{"compound": "orthorhombic CaZn2PSb", "space_group": "No. 47", "method": "PET-MAD-S 1.6 (machine-learned potential)", "frequency of the lowest Γ-point optical mode (negative values denote imaginary frequencies) [cm-1]": -33.60}
{"compound": "rhombohedral AlBNAs", "space_group": "No. 160", "system": "(10-10)-plane biaxial strain: -0.75%", "method": "HSE06@PBE", "calculated minimum direct band gap [eV]": 1.424}
{"compound": "GeBi2Te4", "system": "two-dimensional (2D) nanosheet", "method": "HSE06@PBE", "remark": "doubtful", "ionisation energy [eV]": 4.79}
{"compound": "cubic CoTiAl", "space_group": "No. 216", "method": "r2SCAN meta-GGA", "volume per atom [Å³/atom]": 16.4}
{"compound": "AlAs (aluminium arsenide)", "method": "optB86b-vdW", "modulus of rigidity (Hill average) [GPa]": 39.58, "Young's modulus E in the Hill approximation [GPa]": 99.88, "second-order elastic constant C11 [GPa]": 105.5, "second-order elastic constant C12 [GPa]": 52.04, "second-order elastic constant C44 [GPa]": 51.51, "observed": "shear modulus 44 GPa, Young's modulus 116 GPa, C11 119 GPa (zincblende, 298 K), C12 57 GPa (zincblende, 298 K), C44 59 GPa"}
{"compound": "orthorhombic MnCoPtNi", "space_group": "No. 47", "system": "(001)-plane biaxial strain: +4.5%", "method": "PET-OMat-S (machine-learned potential)", "strain energy [meV atom⁻¹]": 30.70, "average in-plane normal stress (+ tensile, − compressive) [GPa]": 7.629}
{"compound": "Cu6GaPb", "space_group": "Pmm2", "system": "-1% uniaxial strain along [100]", "method": "DFT (PBEsol)", "d_max from Ga to its first coordination shell [Å]": 2.837, "avg. transverse strain εT [%]": 0.472}
{"compound": "HfSSe", "space_group": "P2/m", "system": "+3% biaxial strain in the (100) plane", "method": "DFT-LDA", "volume per atom [Å³/atom]": 23.0}
{"compound": "1T-titanium(IV) selenide", "space_group": "No. 164", "method": "optB88-vdW", "frequency of the lowest Γ-point optical mode (negative values denote imaginary frequencies) [cm-1]": 125.7}
{"compound": "cubic ScTaReZn", "space_group": "No. 216", "method": "r2SCAN meta-GGA", "density of states within about 0.2 eV of the Fermi energy [states/eV per atom]": 0.564, "avg. Fermi velocity vF [10⁵ m/s]": 3.607}
{"compound": "orthorhombic MgCr2O4 (magnesium chromite)", "space_group": "No. 36", "system": "[001] axis strained uniaxially by +0.5%", "method": "CHGNet 0.3.0 (machine-learned potential)", "volume per atom [Å³/atom]": 9.9, "observed": "unstrained MgCr2O4 (Fd-3m): volume 10.33 Å³/atom (diffraction)"}
{"compound": "Tl2LiFeF6", "space_group": "P-3m1", "method": "SevenNet-0 (machine-learned potential)", "bulk modulus B [GPa]": 27}